PET-MAD-S 1.6 (machine-learned potential) predicts that Nb1 Si1 Ti1 (I4/mmm) has a single-crystal elastic constant C44 of 86.24 GPa, a Hill-averaged Poisson ratio of 0.271, a longitudinal sound velocity vl (polycrystalline) of 6.809 km/s, a S-wave velocity of the polycrystalline material of 3.814 km/s and a θD from the mean sound velocity of 504.9 K.

GGA-PBEsol predicts that Sc2Te3 (R-3c) has a single-crystal elastic constant C44 of 32.77 GPa, a highest zone-center phonon frequency of the computed cell of 267.1 cm^-1, a Hill-averaged Poisson ratio of 0.296, a longitudinal sound velocity vl (polycrystalline) of 3.970 km/s, a S-wave velocity of the polycrystalline material of 2.138 km/s and a θD from the mean sound velocity of 230.8 K.

PET-OMAD-S (machine-learned potential) gives Ti2GaSb3 (P-4m2) a single-crystal elastic constant C44 of 68.74 GPa, a Hill-averaged Poisson ratio of 0.224, a longitudinal sound velocity vl (polycrystalline) of 4.973 km/s, a S-wave velocity of the polycrystalline material of 2.967 km/s and a θD from the mean sound velocity of 361.7 K.

BEEF-vdW gives CaLiLuIn (F-43m) a single-crystal elastic constant C44 of 36.80 GPa, a Hill-averaged Poisson ratio of 0.218, a longitudinal sound velocity vl (polycrystalline) of 3.681 km/s, a S-wave velocity of the polycrystalline material of 2.210 km/s and a θD from the mean sound velocity of 243.7 K.

PET-MAD-S 1.6 (machine-learned potential) gives In3Ga3As4P2 (P3m1) a single-crystal elastic constant C44 of 29.66 GPa, a Hill-averaged Poisson ratio of 0.271, an empirical-model Hv of 5.045 GPa, a longitudinal sound velocity vl (polycrystalline) of 4.556 km/s, a S-wave velocity of the polycrystalline material of 2.554 km/s and a θD from the mean sound velocity of 290.5 K.

MACE-MPA-0 (machine-learned potential) predicts that Cd1 Mg2 Se5 Zn2 (I-4m2) has a single-crystal elastic constant C44 of 26.08 GPa, a Hill-averaged Poisson ratio of 0.327, a longitudinal sound velocity vl (polycrystalline) of 4.091 km/s, a S-wave velocity of the polycrystalline material of 2.075 km/s and a θD from the mean sound velocity of 232.8 K.

HSE gives Ag1 Au1 Rb2 Te2 (P-6m2) a single-crystal elastic constant C44 of 10.41 GPa, a Hill-averaged Poisson ratio of 0.261, a longitudinal sound velocity vl (polycrystalline) of 2.823 km/s, a S-wave velocity of the polycrystalline material of 1.605 km/s and a θD from the mean sound velocity of 162.8 K.

GGA-PBEsol gives As2 C2 Mo1 Ti3 (P3m1) a single-crystal elastic constant C44 of 181.1 GPa, a Hill-averaged Poisson ratio of 0.232, a longitudinal sound velocity vl (polycrystalline) of 7.519 km/s, a S-wave velocity of the polycrystalline material of 4.439 km/s and a θD from the mean sound velocity of 624.9 K.

PET-OMat-S (machine-learned potential) gives Cr1 Ni1 Se2 (P-31m) (remark: not the ground state) a single-crystal elastic constant C44 of 28.79 GPa, a Hill-averaged Poisson ratio of 0.352, a longitudinal sound velocity vl (polycrystalline) of 4.301 km/s, a S-wave velocity of the polycrystalline material of 2.054 km/s and a θD from the mean sound velocity of 267.8 K.

PET-MAD-S 1.6+D3(BJ) (machine-learned potential) predicts that LiAgZnSiSe4 (I-4) has a single-crystal elastic constant C44 of 21.21 GPa, a Hill-averaged Poisson ratio of 0.326, a longitudinal sound velocity vl (polycrystalline) of 3.999 km/s, a S-wave velocity of the polycrystalline material of 2.033 km/s and a θD from the mean sound velocity of 239.4 K.

r²SCAN predicts that Br1 Cl2 Na1 (R-3m) (remark: doubtful: it relaxed to a cell whose proportions differ from the given one's by over 8%) has a single-crystal elastic constant C44 of 6.23 GPa.

PET-OMAD-S (machine-learned potential) predicts that Ga2 Mg1 Sr1 Zn2 (P-3m1) has a single-crystal elastic constant C44 of 22.87 GPa, a Hill-averaged Poisson ratio of 0.255, a longitudinal sound velocity vl (polycrystalline) of 4.074 km/s, a S-wave velocity of the polycrystalline material of 2.336 km/s and a θD from the mean sound velocity of 283.6 K.

DFT-LDA predicts that MgTiIrGa (F-43m) has a single-crystal elastic constant C44 of 122.1 GPa and a Hill-averaged Poisson ratio of 0.337.

r²SCAN gives Ca1 Mg3 (Fm-3m) a single-crystal elastic constant C44 of 32.17 GPa, a Hill-averaged Poisson ratio of 0.254, a longitudinal sound velocity vl (polycrystalline) of 5.657 km/s, a S-wave velocity of the polycrystalline material of 3.249 km/s and a θD from the mean sound velocity of 363.3 K.

HSE predicts that Gd1 H1 O1 (P4/nmm) has a single-crystal elastic constant C44 of 90.77 GPa, a maximum site-projected spin moment of 6.942 μ_B, a Hill-averaged Poisson ratio of 0.230, a longitudinal sound velocity vl (polycrystalline) of 5.514 km/s, a S-wave velocity of the polycrystalline material of 3.264 km/s and a θD from the mean sound velocity of 479.6 K.

PET-MAD-S 1.6 (machine-learned potential) predicts that Cl3 Cs1 Rb2 (P-3m1) has a single-crystal elastic constant C44 of 12.71 GPa, a Hill-averaged Poisson ratio of 0.275, a longitudinal sound velocity vl (polycrystalline) of 2.990 km/s, a S-wave velocity of the polycrystalline material of 1.665 km/s and a θD from the mean sound velocity of 163.8 K.

PET-MAD-S 1.6 (machine-learned potential) gives Ag1 In1 Sn1 (P4_2/mmc) a single-crystal elastic constant C44 of 9.79 GPa, a Hill-averaged Poisson ratio of 0.420, a longitudinal sound velocity vl (polycrystalline) of 3.066 km/s, a S-wave velocity of the polycrystalline material of 1.138 km/s and a θD from the mean sound velocity of 131.9 K.

PET-OMat-S (machine-learned potential) gives C4 Ta1 Ti2 W1 (P3m1) (remark: doubtful: the cell is unstable against strain in DFT) a single-crystal elastic constant C44 of 16.00 GPa and a Hill-averaged Poisson ratio of 0.365.

PET-OMat-S (machine-learned potential) predicts that In2Al2SbAs3 (P-4m2) has a single-crystal elastic constant C44 of 33.22 GPa, a Hill-averaged Poisson ratio of 0.286, an empirical-model Hv of 3.974 GPa, a longitudinal sound velocity vl (polycrystalline) of 4.331 km/s, a S-wave velocity of the polycrystalline material of 2.370 km/s and a θD from the mean sound velocity of 259.4 K.

MACE-MPA-0 (machine-learned potential) gives Hf1 N1 Pt1 Zr1 (P-6m2) a single-crystal elastic constant C44 of 62.83 GPa, a Hill-averaged Poisson ratio of 0.349, a longitudinal sound velocity vl (polycrystalline) of 4.233 km/s, a S-wave velocity of the polycrystalline material of 2.037 km/s and a θD from the mean sound velocity of 273.0 K.

PET-OMAD-S (machine-learned potential) predicts that InGa3N3As (P3m1) has a single-crystal elastic constant C44 of 48.16 GPa, a Hill-averaged Poisson ratio of 0.319, an empirical-model Hv of 7.335 GPa, a longitudinal sound velocity vl (polycrystalline) of 5.450 km/s, a S-wave velocity of the polycrystalline material of 2.807 km/s and a θD from the mean sound velocity of 380.8 K.

PET-OMAD-S (machine-learned potential) predicts that Ca1 H1 Mg1 Sb1 (P4/nmm) has a single-crystal elastic constant C44 of 27.26 GPa, a Hill-averaged Poisson ratio of 0.257, a longitudinal sound velocity vl (polycrystalline) of 4.247 km/s, a S-wave velocity of the polycrystalline material of 2.429 km/s and a θD from the mean sound velocity of 294.8 K.

PET-OMat-S (machine-learned potential) predicts that C1 Ge1 Sn2 (P-4m2) has a single-crystal elastic constant C44 of 43.03 GPa, a Hill-averaged Poisson ratio of 0.283, an empirical-model Hv of 5.164 GPa, a longitudinal sound velocity vl (polycrystalline) of 4.362 km/s, a S-wave velocity of the polycrystalline material of 2.401 km/s and a θD from the mean sound velocity of 282.1 K.

PET-OMat-S (machine-learned potential) predicts that As1 Lu1 Sc1 Te1 (R3m) has a single-crystal elastic constant C44 of 51.07 GPa, a Hill-averaged Poisson ratio of 0.256, a longitudinal sound velocity vl (polycrystalline) of 4.181 km/s, a S-wave velocity of the polycrystalline material of 2.395 km/s and a θD from the mean sound velocity of 273.6 K.

GGA-PBEsol gives TaIrCo4 (F-43m) a single-crystal elastic constant C44 of 113.7 GPa, a maximum site-projected spin moment of 1.311 μ_B, a Hill-averaged Poisson ratio of 0.306, a longitudinal sound velocity vl (polycrystalline) of 5.343 km/s, a S-wave velocity of the polycrystalline material of 2.824 km/s and a θD from the mean sound velocity of 411.7 K.

MACE-MPA-0 (machine-learned potential) gives As1 Bi1 Ir1 Li1 O6 (R3) a single-crystal elastic constant C44 of 25.87 GPa, a highest zone-center phonon frequency of the computed cell of 539.1 cm^-1, a Hill-averaged Poisson ratio of 0.308, a longitudinal sound velocity vl (polycrystalline) of 4.042 km/s, a S-wave velocity of the polycrystalline material of 2.130 km/s and a θD from the mean sound velocity of 304.0 K.

SevenNet-0 (machine-learned potential) gives Ga1 Hf4 P1 (I422) a single-crystal elastic constant C44 of 57.09 GPa, a Hill-averaged Poisson ratio of 0.358, a longitudinal sound velocity vl (polycrystalline) of 4.141 km/s, a S-wave velocity of the polycrystalline material of 1.948 km/s and a θD from the mean sound velocity of 245.2 K.

MACE-MPA-0 (machine-learned potential) gives Nb1 P2 Zr1 (R3m) a single-crystal elastic constant C44 of 99.01 GPa, a Hill-averaged Poisson ratio of 0.231, a longitudinal sound velocity vl (polycrystalline) of 5.850 km/s, a S-wave velocity of the polycrystalline material of 3.461 km/s and a θD from the mean sound velocity of 443.6 K.

MACE-MPA-0 (machine-learned potential) predicts that Cu3 Ge2 Rh4 (P-3m1) has a single-crystal elastic constant C44 of 58.90 GPa, a Hill-averaged Poisson ratio of 0.354, a longitudinal sound velocity vl (polycrystalline) of 5.086 km/s, a S-wave velocity of the polycrystalline material of 2.418 km/s and a θD from the mean sound velocity of 340.7 K.

PET-OMat-S (machine-learned potential) predicts that Mo1 Nb3 Ta4 (P4/mmm) has a single-crystal elastic constant C44 of 18.11 GPa, a Hill-averaged Poisson ratio of 0.431, a longitudinal sound velocity vl (polycrystalline) of 4.184 km/s, a S-wave velocity of the polycrystalline material of 1.452 km/s and a θD from the mean sound velocity of 187.9 K.

PBEsol+SOC gives Fr2TlGaCl6 (Fm-3m) a single-crystal elastic constant C44 of 5.73 GPa, a Hill-averaged Poisson ratio of 0.326, a longitudinal sound velocity vl (polycrystalline) of 2.645 km/s, a S-wave velocity of the polycrystalline material of 1.345 km/s and a θD from the mean sound velocity of 143.2 K.

In experiments on MgTiO3 (R-3), the longitudinal speed of sound is 8.38 km/s (ilmenite structure, polycrystal), the transverse speed of sound is 4.49 km/s (ilmenite structure, polycrystal) and the Debye temperature is 687 K (from elastic constants, from the density and sound velocities measured by Liebermann). r²SCAN gives ilmenite MgTiO3 a single-crystal elastic constant C44 of 89.14 GPa, a Hill-averaged Poisson ratio of 0.274, a longitudinal sound velocity vl (polycrystalline) of 8.951 km/s, a S-wave velocity of the polycrystalline material of 4.992 km/s and a θD from the mean sound velocity of 762.3 K.